First-principles data

When HfMoN2 [C2/m] is calculated with SevenNet-l3i5 (machine-learned potential), the shear modulus (Hill average) is 71.49 GPa, the Young's modulus (Hill average) is 189.9 GPa, the Poisson's ratio (Hill average) is 0.328, the longitudinal speed of sound in a polycrystal is 4.982 km/s, the transverse speed of sound in a polycrystal is 2.521 km/s and the elastic Debye temperature is 376.5 K.
When Al3Co3TaTi [R-3m] is calculated with MACE-MPA-0 (machine-learned potential), the shear modulus (Hill average) is 62.84 GPa, the Young's modulus (Hill average) is 163.9 GPa, the elastic constant C11 is 252.8 GPa, the elastic constant C12 is 91.80 GPa, the elastic constant C13 is 77.00 GPa and the elastic constant C33 is 258.4 GPa.
When cubic BaO3Ti is calculated with rigid-ion Morse (force field), the shear modulus (Hill average) is 87.75 GPa, the Young's modulus (Hill average) is 223.2 GPa, the elastic constant C11 is 227.5 GPa, the elastic constant C12 is 130.5 GPa, the elastic constant C44 is 130.5 GPa and the Poisson's ratio (Hill average) is 0.272. In experiments on it, the Young's modulus is 120 GPa (cubic, ceramic, above Tc), the C11 is 214 GPa (cubic), the C12 is 140 GPa (cubic) and the C44 is 119 GPa (cubic). In experiments on BaO3Ti (P4mm), the shear modulus is 37 GPa (298 K) and the Poisson's ratio is 0.34 (ceramic, 298 K, about 99% dense, ultrasonic).
When rutile SnO2 [P42/mnm] is calculated with MACE-MPA-0 (machine-learned potential), the shear modulus (Hill average) is 84.54 GPa, the Young's modulus (Hill average) is 218.2 GPa, the elastic constant C11 is 218.9 GPa, the elastic constant C12 is 139.3 GPa, the elastic constant C13 is 130.1 GPa and the elastic constant C33 is 355.1 GPa. Experiment gives it a shear modulus of 98 GPa (polycrystal, 293 K), a Young's modulus of 233 GPa, a C11 of 261.7 GPa (single crystal), a C12 of 177.2 GPa (single crystal), a C13 of 155.5 GPa (cassiterite (rutile structure), 298 K) and a C33 of 449.6 GPa (single crystal).
When Al2CuO4 spinel is calculated with CHGNet 0.3.0 (machine-learned potential), the shear modulus (Hill average) is 53.07 GPa, the Young's modulus (Hill average) is 145.4 GPa, the elastic constant C11 is 228.9 GPa, the elastic constant C12 is 165.3 GPa, the elastic constant C44 is 74.79 GPa and the Poisson's ratio (Hill average) is 0.370.
When CoMn4Ni2Pt [P4mm] is calculated with PET-OMat-S (machine-learned potential), the shear modulus (Hill average) is 57.87 GPa, the Young's modulus (Hill average) is 154.9 GPa, the elastic constant C11 is 197.0 GPa, the elastic constant C12 is 124.1 GPa, the elastic constant C13 is 151.3 GPa and the elastic constant C33 is 196.8 GPa.
When Cr4CuO8Zn [I-4m2] is calculated with MACE-MPA-0 (machine-learned potential) (remark: doubtful), the shear modulus (Hill average) is 47.00 GPa, the Young's modulus (Hill average) is 128.2 GPa, the Poisson's ratio (Hill average) is 0.364, the longitudinal speed of sound in a polycrystal is 6.538 km/s, the transverse speed of sound in a polycrystal is 3.026 km/s and the elastic Debye temperature is 459.9 K.
When Na2Te [P63/mmc] is calculated with DFT (r2SCAN), the shear modulus (Hill average) is 8.18 GPa, the Young's modulus (Hill average) is 21.85 GPa, the elastic constant C11 is 40.37 GPa, the elastic constant C12 is 31.99 GPa and the elastic constant C13 is 11.01 GPa.
We ran MACE-MPA-0+D3(BJ) (machine-learned potential) on Al3O6Sc [R-3] (in the unit cell of GaAl3O6) and found that its shear modulus (Hill average) is 109.8 GPa, its Young's modulus (Hill average) is 283.9 GPa, its elastic constant C11 is 446.3 GPa, its elastic constant C12 is 162.3 GPa, its elastic constant C13 is 136.1 GPa and its elastic constant C33 is 321.5 GPa.
When PdNiSi2 [P4mm] is calculated with PET-OMat-S (machine-learned potential), the shear modulus (Hill average) is 53.04 GPa, the Young's modulus (Hill average) is 143.3 GPa, the elastic constant C11 is 176.1 GPa, the elastic constant C12 is 156.3 GPa, the elastic constant C13 is 122.9 GPa and the elastic constant C33 is 300.9 GPa.
We ran MACE-MPA-0 (machine-learned potential) on ordered Mg0.25Zn0.75F2 [Immm] and found that its shear modulus (Hill average) is 41.16 GPa, its Young's modulus (Hill average) is 107.6 GPa, its Poisson's ratio (Hill average) is 0.307, its longitudinal speed of sound in a polycrystal is 5.883 km/s, its transverse speed of sound in a polycrystal is 3.103 km/s and its elastic Debye temperature is 450.4 K.
When HfPt2S8Sn [C2/m] is calculated with PET-OMat-S (machine-learned potential), the shear modulus (Hill average) is 26.81 GPa, the Young's modulus (Hill average) is 66.33 GPa, the Poisson's ratio (Hill average) is 0.237, the longitudinal speed of sound in a polycrystal is 3.635 km/s, the transverse speed of sound in a polycrystal is 2.134 km/s and the elastic Debye temperature is 250.7 K.
When ZrTa2W2Cr [C2/m] is calculated with PET-OMat-S (machine-learned potential), the shear modulus (Hill average) is 71.52 GPa and the Young's modulus (Hill average) is 192.5 GPa.
When ordered AlIn0.5Ga0.5O3 [R3] is calculated with MACE-MPA-0+D3(BJ) (machine-learned potential), the shear modulus (Hill average) is 100.9 GPa, the Young's modulus (Hill average) is 260.4 GPa, the elastic constant C11 is 373.6 GPa, the elastic constant C12 is 163.8 GPa, the elastic constant C13 is 118.4 GPa and the elastic constant C33 is 325.1 GPa.
When ordered Na0.5Li0.5LaSe2 [P4/mmm] is calculated with PET-OMAD-S (machine-learned potential), the shear modulus (Hill average) is 19.32 GPa, the Young's modulus (Hill average) is 50.90 GPa, the elastic constant C11 is 93.61 GPa, the elastic constant C12 is 20.33 GPa, the elastic constant C13 is 16.22 GPa and the elastic constant C33 is 127.9 GPa.
When GeSi5 [P3m1] is calculated with DFT (r2SCAN), the shear modulus (Hill average) is 67.63 GPa, the Young's modulus (Hill average) is 163.4 GPa, the elastic constant C11 is 191.8 GPa, the elastic constant C12 is 49.07 GPa and the elastic constant C13 is 39.42 GPa.
We ran DFT-LDA on B2 ScRh [Pm-3m] and found that its shear modulus (Hill average) is 58.12 GPa, its Young's modulus (Hill average) is 156.2 GPa, its elastic constant C11 is 237.8 GPa, its elastic constant C12 is 131.0 GPa, its elastic constant C44 is 61.50 GPa and its Poisson's ratio (Hill average) is 0.344.
We ran PET-MAD-S 1.6 (machine-learned potential) on Ca2F6Sr [I4/mmm] and found that its shear modulus (Hill average) is 40.56 GPa, its Young's modulus (Hill average) is 104.3 GPa, its elastic constant C11 is 131.1 GPa, its elastic constant C12 is 62.62 GPa, its elastic constant C13 is 47.37 GPa and its elastic constant C33 is 155.3 GPa.
When ordered PbS0.5Se0.5 [Fd-3m] is calculated with PET-MAD-S 1.6 (machine-learned potential), the shear modulus (Hill average) is 24.59 GPa, the Young's modulus (Hill average) is 63.70 GPa, the highest zone-centre vibration of the computed cell is 186.9 cm⁻¹, the energy relative to the Pmm2 order is -6.697 meV/atom, the Poisson's ratio (Hill average) is 0.295 and the longitudinal speed of sound in a polycrystal is 3.304 km/s.
We ran MACE-MPA-0 (machine-learned potential) on SeTe5Zn6 [P31m] and found that its shear modulus (Hill average) is 21.38 GPa, its Young's modulus (Hill average) is 55.76 GPa, its elastic constant C11 is 77.50 GPa, its elastic constant C12 is 36.97 GPa, its elastic constant C13 is 26.23 GPa and its elastic constant C33 is 92.71 GPa.
We ran PET-OMat-S (machine-learned potential) on MoN3Ta2 [P-6] and found that its shear modulus (Hill average) is 144.3 GPa, its Young's modulus (Hill average) is 374.1 GPa, its elastic constant C11 is 471.3 GPa, its elastic constant C12 is 246.3 GPa, its elastic constant C13 is 183.6 GPa and its elastic constant C33 is 590.8 GPa.
When Li4AsH [I41/a] is calculated with PET-MAD-S 1.6 (machine-learned potential), the shear modulus (Hill average) is 15.01 GPa, the Young's modulus (Hill average) is 38.08 GPa, the elastic constant C11 is 37.69 GPa, the elastic constant C12 is 21.01 GPa, the elastic constant C13 is 15.84 GPa and the elastic constant C33 is 72.33 GPa.
We ran DFT (PBE) on Hg4STe3 [P-4m2] (remark: doubtful) and found that its shear modulus (Hill average) is 11.63 GPa, its Young's modulus (Hill average) is 31.59 GPa, its elastic constant C11 is 57.25 GPa, its elastic constant C12 is 22.96 GPa, its elastic constant C13 is 31.84 GPa and its elastic constant C33 is 46.30 GPa.
When SiGe5 [P21] is calculated with GFN1-xTB (tight binding), the shear modulus (Hill average) is 38.31 GPa, the Young's modulus (Hill average) is 94.60 GPa, the Poisson's ratio (Hill average) is 0.235, the Vickers hardness (empirical estimate) is 5.785 GPa, the longitudinal speed of sound in a polycrystal is 4.738 km/s and the transverse speed of sound in a polycrystal is 2.790 km/s.